Calculated properties

| compound | space group | system | theory | remark | result | measured |
|---|---|---|---|---|---|---|
| Li2GeS3 | Imm2 | - | r²SCAN | - | wavenumber of the lowest-lying optical phonon at the Brillouin zone centre (negative if imaginary) 92.67 1/cm | - |
| FeO4 | I-42m | at 6 GPa | r2SCAN+rVV10 | - | atomic volume 11 Å3/atom | - |
| Zr3TaHf2N6 | R32 | - | SevenNet-l3i5 (machine-learned potential) | without LO-TO splitting | highest optical phonon frequency at Γ 716 1/cm | - |
| HfYB4 | P6/mmm | - | r²SCAN | - | atomic volume 11 Å3/atom | - |
| ThAg2Rb2O4 | C2/m | - | r²SCAN | - | calculated Eg 2.5 eV | - |
| LiGeNO | R3m | - | GGA-PBEsol | - | B0 105 GPa | - |
| LiCN | Pnma | - | HSE | - | calculated lowest direct band-gap energy E_dir 7.468 eV | - |
| PdZr2Sb3 | P-4m2 | +3% biaxial strain in the (001) plane | PET-OMat-S (machine-learned potential) | - | atomic volume 23 Å3/atom | - |
| ZnCdSn3O8 | Cm | +0.5% uniaxial strain along [010] | r²SCAN | - | distance from Sn to its farthest first-shell neighbor 2.115 Å; mean transverse normal strain -0.138 % | - |
| alpha-WP2 | - | - | LDA | - | DOS within ~0.2 eV of EF 0.293 states/eV per atom | - |
| MgCO3 | P321 | -1% uniaxial strain along [0001] | GGA-PBEsol | without LO-TO splitting | highest optical phonon frequency at Γ 1460 1/cm | unstrained MgCO3 (R-3c): highest zone-centre phonon = 1446 cm⁻¹ (single crystal, Raman) |
| Ag3Ti | P63/mmc | - | r²SCAN | doubtful | atomic volume 17 Å3/atom | - |
| WSnS2Te2 | P-6m2 | - | r2SCAN+rVV10 | - | wavenumber of the lowest-lying optical phonon at the Brillouin zone centre (negative if imaginary) -66.81 1/cm | - |
| Al3NP2 | P3m1 | -3% biaxial strain in the (0001) plane | GGA-PBEsol | - | E_strained − E_unstrained 19.93 meV/atom; average in-plane stress (tensile positive) -6.591 GPa | - |
| Cu3Au3Ti2ZrHf3 | Cmm2 | +2.4% uniaxial strain along [001] | r2SCAN+SOC | - | DOS within ~0.4 eV of EF 0.501 states/eV per atom | - |
| TiNbSb | P4/nmm | - | r²SCAN | - | atomic volume 19 Å3/atom | - |
| Zr8Ni3Ge | P422 | - | PET-OMat-S (machine-learned potential) | without LO-TO splitting | highest optical phonon frequency at Γ 228 1/cm | - |
| ordered MoAs0.5P0.5 | Imm2 | on the lattice of Ta2AsP | HISS | - | DOS within ~0.2 eV of EF 0.449 states/eV per atom; average electron speed at the Fermi level 4.809 10⁵ m/s | - |
| PbAlTe3 | P-31m | - | vdW-DF3-opt2 | - | DOS within ~0.2 eV of EF 0.687 states/eV per atom | - |
| TlPF6 | R-3m | -0.8% biaxial strain in the (0001) plane | optB88-vdW | - | E_strained − E_unstrained 0.479 meV/atom; average in-plane stress (tensile positive) -0.552 GPa | - |
| ZnAu2Cl4 | I-4 | - | r²SCAN | - | hole eff. mass (directional harmonic avg.) 2.561 m_e; frequency of the highest optical mode at Γ in the computed cell 277.1 1/cm | - |
| B2 MnPd | Pm-3m | -2.4% biaxial strain in the (001) plane | HSE | not the ground state; without LO-TO splitting | highest optical phonon frequency at Γ 203 1/cm | - |
| BaZn2Al | R-3m | - | PET-MAD-S 1.6 (machine-learned potential) | - | wavenumber of the lowest-lying optical phonon at the Brillouin zone centre (negative if imaginary) 75.40 1/cm | - |
| In2MnZnF6 | Fm-3m | - | GGA-PBEsol | without LO-TO splitting | highest optical phonon frequency at Γ 455 1/cm | - |
| GaAgTe2 | P3m1 | - | r2SCAN+rVV10 | - | atomic volume 29 Å3/atom | GaAgTe2 (I-42d): volume = 29.51 Å³/atom (diffraction) |
| TlScF6 | R-3 | +3.6% uniaxial strain along [0001] | r²SCAN | doubtful: two programs disagree under PBEsol | cell length a 5.229 Å; c 15.25 Å; mean transverse normal strain -2.596 % | - |
| ZnAu | Pmma | - | HSE | - | calculated Eg 0.0 eV | ZnAu (CsCl type, Pm-3m): band gap = 0 eV (a metal, no gap) |
| AgCa | Cmcm | - | optB88-vdW | - | DOS within ~0.2 eV of EF 0.593 states/eV per atom; average electron speed at the Fermi level 5.077 10⁵ m/s | - |
| Al2Ru | I4/mmm | +1.5% uniaxial strain along [001] | r²SCAN | - | E_strained − E_unstrained 2.086 meV/atom; longitudinal stress in uniaxial tension (+) or compression (−) 3.204 GPa | - |
| GaMo3C2 | P63/mmc | - | r2SCAN+SOC | - | atomic volume 12 Å3/atom | - |
| ordered Mg0.5Hg1.5IrCu3 | R3m | - | PET-MAD-S 1.6 (machine-learned potential) | - | E_form 0.1 eV per atom | - |
| SrCaPd2O6 | Amm2 | - | SevenNet-0+D3(BJ) (machine-learned potential) | doubtful: it relaxed to a cell whose proportions differ from the given one's by over 8% | B0 132 GPa | - |